First-principles data

VCrCo6 [P-6m2] | PET-OMat-S (machine-learned potential) | lowest q = 0 optical phonon frequency ν_opt (minus sign if imaginary) 145.7 cm⁻¹
B1 zinc oxide, under uniaxial strain of -1% in the [111] direction | mBJ (remark: doubtful) | orientationally averaged effective hole mass (harmonic average) 0.931 m0; vs lab value: unstrained ZnO (P63mc): hole mass 0.59 m_e (overall value)
CdZn3S4 [P-4m2] | HSE12 | theoretical bandgap 3.35 eV; vs lab value: Cd0.25Zn0.75S (alloy, P63mc): band gap 3.2 eV (film, optical absorption)
Sc2InAuSe4 [P2/m] | revTPSS (remark: doubtful: it includes the strain energy of another functional's geometry) | E_f -1.00 eV per atom
Pt3CuNiAl3 [I4mm], under biaxial strain of +2% in the (100) plane, other dimensions fixed | DFT (r2SCAN) | mean distance to the closest neighbouring atom 2.536 Å | shortest Ni–neighbor distance in the first coordination shell 2.543 Å | distance from Ni to its farthest first-shell neighbor 2.894 Å
MnFeCo3Ni3 [C2/m] | SevenNet-l3i5 (machine-learned potential) | V/N 11.1 Å³ per atom
LaAuSeSO8 [P3m1] | DFT (r2SCAN) | V/N 16.0 Å³ per atom
InGaAs2 [P3m1] | DFT (r2SCAN) | V/N 25.6 Å³ per atom
TaRhCu4 [F-43m] | SevenNet-l3i5 (machine-learned potential) | G_VRH 46.52 GPa | E_VRH 130.1 GPa | elastic stiffness coefficient c11 293.2 GPa | elastic stiffness coefficient c12 173.0 GPa | elastic stiffness coefficient c44 39.17 GPa | Poisson's ratio (Hill) 0.398
FeNi3 [I4/mmm] | RPA@PBEsol (remark: doubtful: it includes the strain energy of another functional's geometry) | E_f -0.08 eV per atom
ScPS4 (scandium thiophosphate) [P-1] | rMS-RPBEl | orientationally averaged effective hole mass (harmonic average) 1.264 m0
cubic potassium niobate, under uniaxial strain of -0.5% in the [001] direction | hybrid DFT (HSE06) | V/N 12.6 Å³ per atom; vs lab value: unstrained KNbO3 (P4mm): volume 12.98 Å³/atom (diffraction)
Ca2ScNbO6 [Fm-3m] | SCAN+rVV10 | E_f -3.40 eV per atom
Y2Fe17 [R-3m] | DFT-PBEsol | density of electronic states g(E) within roughly 0.4 eV on either side of the Fermi level 1.324 states/eV per atom | spin polarisation of the electronic states near the Fermi level 2.65 % | largest local spin magnetic moment μ_spin 2.409 Bohr magnetons; vs lab value: ordered moment 1.88 μB (for Fe, 10 K, neutron powder diffraction)
C2H8ZnN2O4Te2 [P21/c], at 8 gigapascals | hybrid DFT (HSE06) (remark: doubtful) | electron effective mass m* 0.86 m0
WRu5Al4 [P4/mmm] | HSEsol | V/N 13.3 Å³ per atom
Sr8SnPbO12 [R-3] | PET-MAD-S 1.6+D3(BJ) (machine-learned potential) | V/N 15.6 Å³ per atom
LaNi4Ga2Al [R-3m] | SevenNet-0 (machine-learned potential) | V/N 15.3 Å³ per atom
Ga3Al2As5 [I-4m2], +3% uniaxial strain along [100] | TPSS | V/N 23.6 Å³ per atom
Ag3BiO4 [P1] | HISS+SOC | density of electronic states g(E) within roughly 0.4 eV on either side of the Fermi level 0.273 states/eV per atom
Ag3PS4 [Pmn21], -3.6% uniaxial strain along [010], other dimensions held | PET-OMat-S+D3(BJ) (machine-learned potential) | E_strained − E_unstrained 7.799 meV atom⁻¹ | stress along the uniaxial loading direction (positive for tension) -3.379 GPa
Ta2Cr3Fe [R-3m] | MACE-MPA-0 (machine-learned potential) | lowest q = 0 optical phonon frequency ν_opt (minus sign if imaginary) 107.2 cm⁻¹
InMn2Rh3 [P4/mmm], under uniaxial strain of -1.6% in the [001] direction | PBEsol+DMFT | largest paramagnetic-state d-shell local moment at long times 3.818 Bohr magnetons | largest instantaneous d-shell moment m_inst 3.946 Bohr magnetons
CrPt4AuP [P4/mmm], lattice parameters set to CrPt4CoP values | DFT-PBEsol | mean distance to the closest neighbouring atom 2.469 Å | average Au-site bond length (12 nearest neighbors) 2.729 Å